We ran rMGGAC on BaLiBi (P63/mmc) and found that its calculated direct gap Eg,dir is 1.297 eV. When Bi₃O₂Pb₇ (I4/mmm) is calculated with TM (remark: doubtful), the density of states within about 0.4 eV of the Fermi energy is 0.329 states/eV per atom. We ran PET-OMat-S (machine-learned potential) on CuGaLaPd (R3m) and found that its bulk modulus is 74 GPa. We ran HSE06 on Co₄InPt₅ (P4/mmm) and found that its magnetic moment per atom is 1.02 μ_B/atom. When orthorhombic AgCNS (Pnnm) (+1% biaxial strain parallel to (001)) is calculated with HSE06, the calculated band gap is 3.56 eV. Experiment gives AgCNS (C2/c) a band gap of 3.4 eV (powder, nanostructure, diffuse reflectance). When Ba₃O₂₄Sr₅Ti₈ (P4/mmm) (-1.5% biaxial strain parallel to (110)) is calculated with r2SCAN, the atomic volume is 12.0 Å³ per atom. We ran PBEsol on AuFeNi₂ (R-3m) (-0.75% biaxial strain parallel to (0001)) and found that its calculated band gap is 0.00 eV. We ran PBEsol on Al₂CoRh₂ (I4/mmm) and found that its density of states within about 0.2 eV of the Fermi energy is 1.028 states/eV per atom, its degree of spin polarisation around EF is -60.34 % and its maximum local spin moment is 1.852 Bohr magnetons. We ran PBEsol on Si₃Ti₂Zr₃ (Cmcm) (-0.5% biaxial strain parallel to (100)) and found that its density of states within about 0.4 eV of the Fermi energy is 0.841 states/eV per atom, its energy relative to the unstrained structure is 0.393 meV atom⁻¹ and its mean in-plane stress σ∥ (positive = tensile) is -0.786 GPa. We ran rSCAN on Pd₇Ta (I4/mmm) (remark: doubtful: it includes the strain energy of another functional's geometry) and found that its ΔHf is -0.34 eV per atom. We ran r2SCAN on Cu₄GeNi₂O₁₀Si (Cm) (under uniaxial strain of +0.75% in the [001] direction) and found that its atomic volume is 11.5 Å³ per atom. When InPd (Pm-3m) (-1.5% biaxial strain parallel to (111)) is calculated with WC, the density of states within about 0.2 eV of the Fermi energy is 0.354 states/eV per atom and the avg. Fermi velocity vF is 9.907 10⁵ m/s. We ran HSE06 on BaBrLuTe₂ (P4/mmm) and found that its bulk modulus is 39 GPa. When La₂O₃ (Pnma) is calculated with r2SCAN, the maximum distance from O to its first-shell neighbors is 2.782 angstrom. We ran r2SCAN on PdRuTi₆ (Pm-3) (remark: without LO-TO splitting) and found that its top zone-centre optical mode is 301 cm⁻¹. When MgPtO3 (P6322) is calculated with PBEsol (remark: without LO-TO splitting), the top zone-centre optical mode is 609 cm⁻¹.